At the PBE level, NaPtInPb in F-43m, cubic shows a near-Fermi-level density of states (DOS, window half-width ≈ 0.2 eV) of 0.342 states/eV per atom and a ⟨vF⟩ of 8.694 10⁵ m/s. At the PET-MAD-S 1.6 (machine-learned potential) level, GeSb2Se2Te2 in R3m, rhombohedral (remark: without LO-TO splitting) shows a highest phonon wavenumber at q = 0 (without LO–TO splitting) of 176 cm⁻¹. At the PBEsol level, MgBi2TiO6 in R-3, rhombohedral ((0001) in-plane biaxial strain of +1.5%, no out-of-plane cell relaxation) shows a total energy per atom referenced to zero strain of 4.477 meV atom⁻¹ and a mean in-plane normal stress in the tension-positive convention of 4.088 GPa. According to TPSS, HgPbSSe in P3m1, trigonal has an effective mass of electrons of 0.12 m0. According to LDA, Ti3Se2O4 in C2, monoclinic (remark: doubtful) has an effective mass of electrons of 1.34 m0. According to rev-vdW-DF2, TaWSe3Te in P3m1, trigonal (uniaxial strain ∥ [1-100]: +2%, transverse dimensions constant) has an avg. NN distance rNN of 2.613 Å, a minimum first-shell distance around Se of 2.575 Å and a largest Se–ligand distance in the first coordination shell of 2.597 Å. According to PBEsol, B20 CoSi in P213 (remark: without LO-TO splitting) has a highest phonon wavenumber at q = 0 (without LO–TO splitting) of 445 cm⁻¹. When it is measured, the highest zone-centre phonon is 423.4 cm⁻¹ (B20 cubic, single crystal, 40 K, inelastic neutron scattering). According to PBEsol, Pb3F5I in Cmc2_1, orthorhombic (applied [010]–[100] shear of +2.4%) has an effective mass of electrons of 0.82 m0. At the PET-OMAD-S (machine-learned potential) level, B2Al5As5Sb2 in R3m, rhombohedral shows a bulk modulus of 75 GPa. According to HSE06@PBE, SrAl2HfO6 in Imm2, orthorhombic (under uniaxial strain of -1.5% in the [100] direction) has a theoretical Eg of 5.9 eV. According to rSCAN, Pb2ZrSnSe6 in Cm, monoclinic has an atomic volume of 34 A^3/atom. According to r2SCAN, K3Ta2NbO9 in P4/mmm, tetragonal has a bulk modulus of 205 GPa. According to SevenNet-0 (machine-learned potential), YAg3 in Fm-3m has an atomic volume of 21 A^3/atom. According to optB88-vdW, PtAgCuAl in Pmmm (-0.5% uniaxial strain along [010]) has an atomic volume of 15 A^3/atom. According to PBEsol, PbHfO3 (lead hafnium oxide) in P4mm, tetragonal (under uniaxial strain of +0.8% in the [001] direction) has an atomic volume of 14 A^3/atom. As measured, unstrained PbHfO3 (Pbam) has a volume of 13.97 Å³/atom (diffraction). At the PBEsol level, Sr2H2ClBr in P4mm, tetragonal (applied [110]–[001] shear of +2.25%) (remark: without LO-TO splitting) shows a highest phonon wavenumber at q = 0 (without LO–TO splitting) of 939 cm⁻¹.